At the SCAN level, MgTiO<sub>3</sub> [P4mm, tetragonal] (P = 5 GPa) (remark: doubtful) shows a mean electron effective mass of 0.92 m_e.
At the AM05 level, Hf<sub>2</sub>NbC<sub>2</sub>N [P3m1, trigonal] shows a density of states within about 0.2 eV of the Fermi level of 0.265 states/eV per atom.
According to PBE+D3, Ca<sub>3</sub>SSe<sub>2</sub> [P-6m2, hexagonal] has a bulk modulus of 53 GPa.
According to PBE, MnFe<sub>3</sub> [C2/m, monoclinic] (+4.5% strain along the [001] axis, no transverse cell relaxation) (remark: doubtful) has an energy relative to the unstrained cell of 28.80 meV/atom.
According to RPBE, InAlSb<sub>2</sub> [R3m, rhombohedral] has a volume of 34 Å³/atom.
According to PBEsol, Co<sub>4</sub>GeSi [P-6m2, hexagonal] has a density of states within about 0.2 eV of the Fermi level of 0.977 states/eV per atom.
At the LAK level, WAsBr [P-6m2] (at 6 GPa) shows a density of states within about 0.2 eV of the Fermi level of 0.636 states/eV per atom.
At the PBE level, NbRuO4 [Cmmm] shows a density of states within about 0.2 eV of the Fermi level of 0.656 states/eV per atom.
At the MACE-MPA-0 (machine-learned potential) level, Gd<sub>2</sub>O<sub>3</sub> [P6/mmm, hexagonal] shows a volume of 20 Å³/atom. Experimentally, Gd2O3 (Ia-3) has a volume of 15.80 Å³/atom (293 K, diffraction).
According to LAK, Cu<sub>5</sub>NiSn<sub>2</sub> [Pm, monoclinic] (uniaxially strained by +0.8% along [001]) has a calculated band gap of 0.0 eV.
According to PBE, CoNiGeSi [Pm, monoclinic] (-2.4% strain along the [100] axis, no transverse cell relaxation) has a density of states within about 0.2 eV of the Fermi level of 0.339 states/eV per atom, an energy relative to the unstrained cell of 6.558 meV/atom and a uniaxial stress, positive in tension of -6.808 GPa.
According to LDA, SnGe7S8 [Cm] (remark: doubtful: it includes the strain energy of another functional's geometry) has a formation energy of -0.4 eV/atom.
At the PBE level, Ba<sub>3</sub>N [P6<sub>3</sub>/mcm, hexagonal] (uniaxially strained by -0.5% along [0001]) shows a volume of 45 Å³/atom.
According to PBEsol, Ir4MoTi [F-43m] has a density of 16.40 g/cm³, a mean distance to the nearest neighbour of 2.683 Å, a lattice constant a of 7.177 Å and a mean distance from the Ir site to its 6 nearest neighbours of 2.538 Å.
According to PBEsol, Au<sub>2</sub>Ag<sub>2</sub>SnSb [Pmm2, orthorhombic] has a density of 10.64 g/cm³, a mean distance to the nearest neighbour of 2.764 Å, a lattice constant a of 4.601 Å, a lattice constant b of 4.718 Å, a lattice constant c of 12.22 Å and a mean distance from the Ag site to its 4 nearest neighbours of 2.780 Å.
According to PBE, LiGaO2 [Pna21] has a mean electron effective mass of 0.40 m_e.